First-principles data

Compound, Symmetry, System, Functional, Result, experiment
Al5As4P, Cmc21, -, r2SCAN, magnetic moment 0.00 Bohr magnetons per atom, -
AlIn3PSb3 subjected to a strain of +1%, -, -, VASP (mBJ), log10 of the direct Auger recombination coefficient for holes -28.38 cm⁶/s; lowest X- or L-valley energy relative to the Γ conduction-band minimum 0.0114 eV, -
H2N-Si-CH2-Si-OH dimer configuration (strain ε = −1%), -, -, "VASP (PBE, initial state)", O 1s chemical shift -0.90 eV; Si 2p core-level shift of the left atom 0.49 eV, -
BaBiO2Cl, Cmcm, -, HSE06, calculated smallest valence-to-conduction band separation at the same k-point 4.36 eV, "band gap 3.71 eV (powder, UV-vis diffuse reflectance)"
EuSn2Sb2, P-3m1, -, r2SCAN+rVV10, mean atomic volume 33.2 A^3/atom, -
H2N-Si(CH2)-O-Si-F dimer configuration at ε = +0.5%, -, -, r2SCAN ΔSCF with a full core hole, Si 2p core-level shift of the left atom 1.46 eV; shift in 2p binding energy of the Si atom on the right 1.98 eV, -
In3SnBr5, P-1, -, TASK, calculated band gap 2.28 eV, -
beta-lead difluoride, -, -, r2SCAN+rVV10, magnetic moment 0.00 Bohr magnetons per atom, -
Rh/Si(110) interface with an interlayer of 1 atomic layers of ZnS, -, -, PBEsol, work of separation per unit area 2.16 J m⁻²; pinning factor S 0.17, -
CeNi2Si2, I4/mmm, -, r2SCAN, ρ 6.78 g cm⁻³; energy relative to the most stable decomposition products 15 meV per atom; cohesive energy (E_coh) 5.33 eV atom⁻¹; electronic DOS g(EF) 0.74 per eV per atom, -
hcp cadmium metal, -, (0001)-oriented surface, r2SCAN+rVV10, surface energy γ 0.49 J m⁻², Cd (phase not stated): mean surface energy 0.67 J/m² (573 K)
CeZr2Mo6, P-3m1, -, PBE, ρ 8.78 g cm⁻³; energy relative to the most stable decomposition products 81 meV per atom; cohesive energy (E_coh) 6.08 eV atom⁻¹; electronic DOS g(EF) 0.94 per eV per atom, -
BaPdTeO6, P312, -, r2SCAN+rVV10, ρ 5.70 g cm⁻³; energy relative to the most stable decomposition products -56 meV per atom; cohesive energy (E_coh) 4.48 eV atom⁻¹, -
ZnTe grown at 500 °C (anion share 1) with Li at a doping level of 10^15.9 cm⁻³, -, -, our DFT code (r2SCAN), base-10 logarithm of the hole concentration per cm³ 17.98; acceptor binding energy 0.0447 eV; dopant chemical potential relative to saturation -0.898 eV, -
"HfO2: monoclinic HfO2 with 4 O added, structure 2a97e6", -, -, our DFT code (PBEsol), total energy change from the initial state -0.28 eV, -
Tl knocked out of GaAs at −2% strain, -, -, PBEsol, relaxation volume of the pair -7.50 Å³, -